Simulation summary

According to rMS-RPBEl, a neutral O monovacancy in ZnInNO in Pmc2_1, orthorhombic (supercell size: 32 atoms) has a theoretical largest eigenvalue gap in the neighborhood of the Fermi level of 1.032 eV and a theoretical electronic gap between occupied and empty levels of 1.032 eV. According to r2SCAN+D4, a Li-on-Cu substitution (site 2 of 2) in BaCu3O4 in Cmmm, orthorhombic (substituted fraction x = 1/12) (remark: doubtful: the moment doesn't fit the electron count, so bands are partly filled on this k-mesh) has a theoretical largest eigenvalue gap in the neighborhood of the Fermi level of 0.220 eV and a theoretical electronic gap between occupied and empty levels of 0.000 eV. According to mBJ, a Se-on-P substitution (site 1 of 2) in ordered AlP0.5As0.25Sb0.25 in I-4, tetragonal (substituted fraction x = 1/8) has a theoretical largest eigenvalue gap in the neighborhood of the Fermi level of 1.697 eV and a theoretical electronic gap between occupied and empty levels of 0.000 eV. In experiments on undoped Fe3Al2Si3 (P-1), the band gap is 0.18 eV (polycrystal, Arrhenius plot of resistivity). According to PBE0-1/3+SOC, Tl substituting for Al (15-fold site) in Fe3Al2Si3 in P-1 (1 in 8) has a theoretical largest eigenvalue gap in the neighborhood of the Fermi level of 2.086 eV and a theoretical electronic gap between occupied and empty levels of 2.086 eV. At the DD-RSH-CAM level, NaSe2 in I-42d, tetragonal shows a theoretical largest eigenvalue gap in the neighborhood of the Fermi level of 2.558 eV and a theoretical electronic gap between occupied and empty levels of 2.558 eV. According to r2SCAN+D3(BJ), a neutral Al-on-Se antisite in AlSeO4F in P-1, triclinic (supercell size: 28 atoms) has a theoretical largest eigenvalue gap in the neighborhood of the Fermi level of 2.822 eV and a theoretical electronic gap between occupied and empty levels of 0.483 eV. At the SG4 level, a two-dimensional crystal of HgTeCl shows a theoretical largest eigenvalue gap in the neighborhood of the Fermi level of 1.359 eV and a theoretical electronic gap between occupied and empty levels of 1.359 eV. Measurements on undoped Sc2S3 (Fddd) find a band gap of 2.8 eV. At the DD-RSH-CAM level, a Mo-on-Sc substitution (site 1 of 2) in Sc2S3 in Fddd, orthorhombic (substituted fraction x = 1/16) shows a theoretical largest eigenvalue gap in the neighborhood of the Fermi level of 2.057 eV, a theoretical electronic gap between occupied and empty levels of 2.057 eV, a total spin moment per cell of 3 μ_B and a maximum local spin moment of 2.219 μ_B. When Cu2CdSnS4 (I-42m) is measured, the band gap is 1.24 eV (stannite, 300 K, direct, average or recommended value). According to BEEF-vdW, černýite (Cu2CdSnS4) has a theoretical largest eigenvalue gap in the neighborhood of the Fermi level of 0.572 eV and a theoretical electronic gap between occupied and empty levels of 0.127 eV. Experiment gives W0.5Mo0.5SSe (alloy, P63/mmc) an optical gap of 1.74 eV (nanostructure, UV-Vis absorbance). According to r2SCAN+D3(BJ), a Sb-on-Se substitution (next to 3 W) in ordered W0.5Mo0.5SSe in P3m1, trigonal (doped with 12.5% antimony) (remark: doubtful: the moment doesn't fit the electron count, so bands are partly filled on this k-mesh) has a theoretical largest eigenvalue gap in the neighborhood of the Fermi level of 0.811 eV and a theoretical electronic gap between occupied and empty levels of 0.000 eV. Measurements on undoped ZnS (4H, P63mc) find a band gap of 3.85 eV. According to HSE06, a Zr-on-Zn substitution (site 2 of 2) in 4H-ZnS (substituted fraction x = 1/16) has a theoretical largest eigenvalue gap in the neighborhood of the Fermi level of 2.558 eV, a theoretical electronic gap between occupied and empty levels of 0.240 eV, a total spin moment per cell of 2 μ_B and a maximum local spin moment of 1.178 μ_B. According to TASK, Al2BP2As in P3m1, trigonal has a theoretical largest eigenvalue gap in the neighborhood of the Fermi level of 1.232 eV and a theoretical electronic gap between occupied and empty levels of 1.232 eV. As measured, BaTiO3 (P4mm) has a band gap of 3.2 eV (undoped). According to HSE06, Sr substituting for Ba in tetragonal BaTiO3 in P4mm (12.5% Sr) has a theoretical largest eigenvalue gap in the neighborhood of the Fermi level of 3.375 eV and a theoretical electronic gap between occupied and empty levels of 3.375 eV. According to HSE06, CaAl2O4 in P2_1/m, monoclinic has a theoretical largest eigenvalue gap in the neighborhood of the Fermi level of 6.889 eV and a theoretical electronic gap between occupied and empty levels of 6.889 eV. At the PBE0 level, a Bi-on-S substitution in Ga2S2Te in I4_1md, tetragonal (substituted fraction x = 1/16) shows a theoretical largest eigenvalue gap in the neighborhood of the Fermi level of 1.585 eV, a theoretical electronic gap between occupied and empty levels of 1.383 eV, a total spin moment per cell of 1 μ_B and a maximum local spin moment of 0.160 μ_B. At the HSE06 level, YSc2InN4 in C2/m, monoclinic shows a theoretical largest eigenvalue gap in the neighborhood of the Fermi level of 1.814 eV and a theoretical electronic gap between occupied and empty levels of 1.814 eV.